Simulation summary

When hexagonal N₃VW₂ [#187] is calculated with r2SCAN, the formation energy is -0.60 eV/atom.

We ran LDA on tetragonal CaCuS₂ [#123] and found that its formation energy is -1.19 eV/atom.

When rhombohedral Al₂GaN₄Sc [#166] is calculated with PBEsol, the formation energy is -1.21 eV/atom.

When tetragonal NRuTa [#129] is calculated with vdW-DF (remark: doubtful: it includes the strain energy of another functional's geometry), the formation energy is -0.70 eV/atom.

When CSiGe2 [P-4m2] is calculated with LDA, the formation energy is 0.52 eV/atom.

We ran PET-OMAD-S (machine-learned potential) on NaN3 [R-3m] and found that its formation energy is -0.20 eV/atom. In the lab, it shows a formation enthalpy of 21.71 kJ/mol (298 K).

When cubic Ag₂PtCl₆ (silver hexachloroplatinate) [#225] is calculated with PET-OMat-S (machine-learned potential), the formation energy is -0.50 eV/atom.

When ZrTiHf2N4 [I-4m2] is calculated with PBE (remark: doubtful: it includes the strain energy of another functional's geometry), the formation energy is -1.73 eV/atom.

We ran SevenNet-0 (machine-learned potential) on NiH [Fm-3m] and found that its formation energy is -0.08 eV/atom. Experimentally, it has a formation enthalpy of -4.4 kJ/mol, or -0.0228 eV/atom.

We ran PBE on PtCuAl [P3m1] (remark: doubtful: it includes the strain energy of another functional's geometry) and found that its formation energy is -0.34 eV/atom.

When cubic Br₄LiNa₃ [#221] is calculated with SCAN (remark: doubtful: it includes the strain energy of another functional's geometry), the formation energy is -1.87 eV/atom.

When β-lithium aluminide [#227] is calculated with PBE+D4, the formation energy is -0.15 eV/atom. Experiment gives it a formation enthalpy of -48.1 kJ/mol (298 K).

When collapsed tetragonal Ca122 is calculated with revTPSS (remark: doubtful: it includes the strain energy of another functional's geometry), the formation energy is -0.52 eV/atom.

When CsCl-type LiMg is calculated with PET-OMAD-S (machine-learned potential), the formation energy is -0.06 eV/atom.

When rhombohedral MoN₂Ti [#160] is calculated with r2SCAN, the formation energy is -0.90 eV/atom.

We ran MACE-MPA-0 (machine-learned potential) on tetragonal TaW₃ [#131] and found that its formation energy is 0.06 eV/atom.

We ran MACE-MPA-0 (machine-learned potential) on B11 ZrAg [P4/nmm] (remark: doubtful: it relaxed to a cell whose proportions differ from the given one's by over 8%) and found that its formation energy is -0.12 eV/atom.

We ran PET-OMat-S (machine-learned potential) on tetragonal AlCuHf₂ [#123] and found that its formation energy is -0.23 eV/atom.

We ran PBEsol on tetragonal AlCoCu₂ [#123] and found that its formation energy is -0.21 eV/atom.

When L12 Ni₃Sn is calculated with LDA, the formation energy is -0.24 eV/atom. As measured, Ni3Sn (LT, P63/mmc) has a formation enthalpy of -93.8 kJ/mol, or -0.243 eV/atom (298 K).

When Sr4Te3Se [Pm-3m] is calculated with PET-OMAD-S (machine-learned potential), the formation energy is -1.80 eV/atom.

We ran PBEsol on hexagonal GaTi₂ [#194] and found that its formation energy is -0.45 eV/atom. Measurements on it find a formation enthalpy of -117 kJ/mol (powder, 298 K, direct synthesis calorimetry).

When tetragonal Ga₃Ti [#123] is calculated with MACE-MPA-0 (machine-learned potential), the formation energy is -0.17 eV/atom.

We ran PET-OMAD-S (machine-learned potential) on alpha-lithium antimonide and found that its formation energy is -0.65 eV/atom.

We ran PBEsol on cubic Li₃Na₅Te₄ [#215] and found that its formation energy is -0.90 eV/atom.

We ran PBEsol on D019 SnTi₃ and found that its formation energy is -0.36 eV/atom.

When trigonal Ba₃Cd₂Zn [#164] is calculated with LDA, the formation energy is -0.25 eV/atom.

We ran LDA on tetragonal Ba₂MoO₈W [#82] and found that its formation energy is -2.89 eV/atom.

We ran LDA on HfTa3Al2C2 [P3m1] and found that its formation energy is -0.63 eV/atom.

When antiperovskite CInSc₃ is calculated with PBEsol, the formation energy is -0.73 eV/atom.

We ran PET-OMAD-S (machine-learned potential) on tetragonal C₃HfTi₂ [#139] and found that its formation energy is -0.90 eV/atom.

We ran r2SCAN on trigonal AgAuSn₂ [#164] and found that its formation energy is -0.05 eV/atom.